Formula	Space group	Case	Theory	Result	observed
Cu5ZnS4Te2	P3m1	P substituting for S (site 3 of 4), 8.33% P	PBE+D3(BJ)	lattice parameter a 3.776 Å; average nearest-neighbor distance at the 4-coordinate dopant site 2.205 Å; volumetric strain based on volume per atom -0.386 %	-
Ni2SrAs2	I4/mmm, tetragonal	-	DFT-PBE	lattice parameter a 4.155 Å; c 10.64 Å	a = 4.148, c = 10.231 Å (ThCr2Si2-type collapsed tetragonal, single crystal, 300 K, single-crystal XRD)
Cd2SSe	Pm, monoclinic	-	DFT-PBE	lattice parameter a 6.986 Å; unit-cell parameter b 4.287 Å; c 14.87 Å	-
SnHfS4	P2/m, monoclinic	La at the Hf position, biaxial ε∥ = +1.5% in (100) (parent hex. {0001}), 1/4 substitution	PBE+D3(BJ)	lattice parameter a 5.691 Å; unit-cell parameter b 3.679 Å; c 6.455 Å; average nearest-neighbor distance at the 6-coordinate dopant site 2.822 Å; volumetric strain based on volume per atom -0.719 %	-
dhcp Co	P63/mmc	-	DFT-PBEsol	lattice parameter a 2.463 Å; c 7.975 Å; theoretical density 9.339 g/cm3; mean nearest-neighbor separation 2.449 Å; shortest interatomic contact 2.449 Å	Co (hcp, P63/mmc): density = 8.862 g/cm³
TaWMo2Si8	Pmmm	-	DFT (r2SCAN)	lattice parameter a 3.215 Å; unit-cell parameter b 6.455 Å; c 7.904 Å	-
RuSi	P212121, orthorhombic	biaxially strained by +1.5% in the (001) plane	DFT-PBEsol	lattice parameter a 4.618 Å; unit-cell parameter b 4.760 Å; c 4.760 Å	-
PtIr	Pmmn, orthorhombic	-	DFT-PBEsol	lattice parameter a 2.747 Å; unit-cell parameter b 3.857 Å; c 5.489 Å	-
Al2In2AsSb3	Pmm2, orthorhombic	-	DFT-PBEsol	lattice parameter a 4.391 Å; unit-cell parameter b 4.419 Å; c 12.43 Å	-
Pb4SnS5	R-3m	Br substituting for S (site 1 of 3), 20% Br	DFT-PBE	lattice parameter a 4.142 Å; c 56.94 Å; average nearest-neighbor distance at the 6-coordinate dopant site 3.312 Å; volumetric strain based on volume per atom 5.688 %	-
AuCuTe	Cmcm, orthorhombic	-	DFT-PBEsol	lattice parameter a 4.351 Å; unit-cell parameter b 8.853 Å; c 6.756 Å; theoretical density 9.905 g/cm3; mean nearest-neighbor separation 2.563 Å; shortest interatomic contact 2.479 Å	-
AuSr2C	Cmcm, orthorhombic	-	DFT-PBEsol	lattice parameter a 4.014 Å; unit-cell parameter b 19.32 Å; c 5.013 Å; theoretical density 6.563 g/cm3; mean nearest-neighbor separation 2.680 Å; shortest interatomic contact 2.530 Å	-
h-WO3	P6/mmm, hexagonal	-	DFT-PBE	lattice parameter a 7.442 Å; c 3.826 Å; theoretical density 6.293 g/cm3; mean nearest-neighbor separation 1.915 Å; mean interatomic distance between tungsten and its 6 nearest neighbouring atoms 1.915 Å	a = 7.298, c = 3.899 Å (diffraction); WO3 (P21/c): density = 7.16 g/cm³ (specific gravity)
cubic AlP	-	-	DFT-PBEsol	lattice parameter a 5.468 Å; theoretical density 2.355 g/cm3; mean nearest-neighbor separation 2.368 Å; mean interatomic distance between phosphorus and its 4 nearest neighbouring atoms 2.368 Å	a = 5.46 Å (cubic), density = 2.4 g/cm³ (cubic, 300 K)
SnGe3Si12	Cm, monoclinic	-	DFT-PBEsol	lattice parameter a 17.07 Å; unit-cell parameter b 3.921 Å; c 12.99 Å	-
fcc Pd	-	substitutional Cu, 3.7% Cu substitution	DFT (r2SCAN)	lattice parameter a 3.901 Å; average nearest-neighbor distance at the 12-coordinate dopant site 2.730 Å; volumetric strain based on volume per atom -0.953 %	-